First-principles data

[DFT-PBE] MgZrO3 (space group C2/m): density = 4.111 g/cm³, mean distance to the nearest neighbour = 1.979 Å, lattice constant a = 12.99 Å, lattice constant b = 3.385 Å, lattice constant c = 6.188 Å, β of the conventional cell = 103.9 °
[DFT-r2SCAN] Zr3NbMo2N6 (space group Cm), -0.5% biaxial strain in the (010) plane: volume = 11.4 Å³ per atom
[DFT-PBE] AuTe2Cl (space group Cmcm): lattice constant a = 4.116 Å, lattice constant b = 12.54 Å, lattice constant c = 8.774 Å, density = 7.152 g/cm³, mean distance to the nearest neighbour = 2.848 Å, shortest distance from Cl to its first shell of neighbours = 3.242 Å; vs experiment: a = 4.02, b = 11.867, c = 8.773 Å (diffraction, on the paper's own axes)
[GFN1-xTB (tight binding)] Ga3O4 (space group Fd-3m), +1.6% uniaxial strain along [001], other dimensions held: energy relative to the unstrained cell = 1.648 meV/atom, uniaxial stress, positive in tension = 2.738 GPa
[DFT-PBE] ordered Ga0.2Al0.8P (space group I-4m2), +0.5% biaxial strain in the (001) plane: computed band gap = 1.58 eV
[DFT-PBEsol] Ba3Sn2TiO9 (space group P4/mmm), -1.6% biaxial strain in the (100) plane: volume = 13.2 Å³ per atom
[vdW-DF-cx] MnFe2 (space group C2/m), -0.75% uniaxial strain along [100] (remark: doubtful): magnetic moment = 0.00 μB per atom
[DFT-PBEsol] CoNi4Si10 (space group Immm), +2.4% biaxial strain in the (001) plane: volume = 13.2 Å³ per atom
[DFT (LDA)] NiBr2, isolated sheet: electron affinity = 5.30 eV
[DFT-PBEsol] Cu4BiAs (space group P4mm): density = 9.595 g/cm³, mean distance to the nearest neighbour = 2.522 Å, lattice constant a = 3.912 Å, lattice constant c = 6.084 Å, mean distance from the Bi site to its 9 nearest neighbours = 2.769 Å
[PBE+D3(BJ)] ordered Cd0.5Mg0.5Te (space group P3m1), -1.6% biaxial strain in the (0001) plane: electron effective mass = 0.12 electron masses
[DFT-PBEsol] GaP (space group R-3m): lattice constant a = 3.828 Å, lattice constant c = 19.07 Å, density = 4.147 g/cm³, mean distance to the nearest neighbour = 2.286 Å, shortest distance from Ga to its first shell of neighbours = 2.368 Å, longest distance from Ga to its first shell of neighbours = 2.448 Å; vs experiment: GaP (zincblende, F-43m): density = 4.13 g/cm³ (300 K)